Simulation summary

Within r²SCAN, BiHf23O48 (space group F222) is found to have a volume per atom of 11.2 Å3/atom.
Experiment gives As2S3 (P21/c) a volume of 23.38 Å³/atom (diffraction). As2S3 (space group Pmn21) was studied in r2SCAN+rVV10, where its volume per atom equals 26.3 Å3/atom.
SbTe5 (space group C2) was studied in r2SCAN+D4, where its volume per atom equals 35.1 Å3/atom.
Within r2SCANh, CuAl31As31At (space group R3m) is found to have a volume per atom of 23.0 Å3/atom.
Measurements on ScB2 (P6/mmm) find a volume of 10.08 Å³/atom (diffraction). AlB2-type ScB2 (space group P6/mmm) was studied in r²SCAN, where its volume per atom equals 10.1 Å3/atom.
Ta2MoBAs (space group Cmcm) was studied in r2SCAN+rVV10, where its volume per atom equals 14.6 Å3/atom.
Within r²SCAN, Ag2GaO3 (space group P63/mcm) is found to have a volume per atom of 12.7 Å3/atom.
Within r2SCAN+rVV10, YBiS3 (space group Pnma) is found to have a volume per atom of 25.0 Å3/atom.
Within r2SCAN+U, Al3TiO6 (space group P1) is found to have a volume per atom of 9.1 Å3/atom.
Within r2SCAN+rVV10, LiInSiTeSe3 (space group P1) is found to have a volume per atom of 27.9 Å3/atom.
Within r2SCAN+U, ScV3O9 (space group P-1) is found to have a volume per atom of 11.7 Å3/atom.
Within r²SCAN, Ti12Co14Al33 (space group P4/mmm) is found to have a volume per atom of 13.7 Å3/atom.
GaAl2Se3 (space group P-3c1) was studied in r2SCAN+D4, where its volume per atom equals 25.0 Å3/atom.
Within HSE06+D3, ThSn2S4 (space group P2/c) is found to have a volume per atom of 25.0 Å3/atom.
Within r²SCAN, ordered Cs0.75Li0.25Si (space group P63mc) is found to have a volume per atom of 39.2 Å3/atom.
In experiments on Sr2FeWO6 (P21/c), the volume is 12.57 Å³/atom (diffraction). Within r²SCAN, Sr2FeWO6 (space group P21/c) is found to have a volume per atom of 12.4 Å3/atom.
BaIr2 (space group P4132) was studied in r²SCAN, where its volume per atom equals 25.6 Å3/atom.
MnGaGe (space group P4/nmm) was studied in r²SCAN, where its volume per atom equals 16.2 Å3/atom.
Within r²SCAN, RbCuS2 (space group Cmcm) is found to have a volume per atom of 32.0 Å3/atom.
Mo3Sb2O14 (space group P-1) was studied in r²SCAN, where its volume per atom equals 14.0 Å3/atom.
Experimentally, AgBiO3 (R-3) has a volume of 14.81 Å³/atom (diffraction). Within r²SCAN, cubic KSbO3-type AgBiO3 is found to have a volume per atom of 15.3 Å3/atom.
CsGaAl2As2Te2 (space group I-4m2) was studied in HSE06+D3, where its volume per atom equals 28.0 Å3/atom.
LaMoO5 (space group P21/c) was studied in r²SCAN, where its volume per atom equals 16.4 Å3/atom.
In the lab, NiSe (P63/mmc) shows a volume of 15.51 Å³/atom (diffraction). Within r²SCAN, NiSe (space group F-43m) is found to have a volume per atom of 18.4 Å3/atom.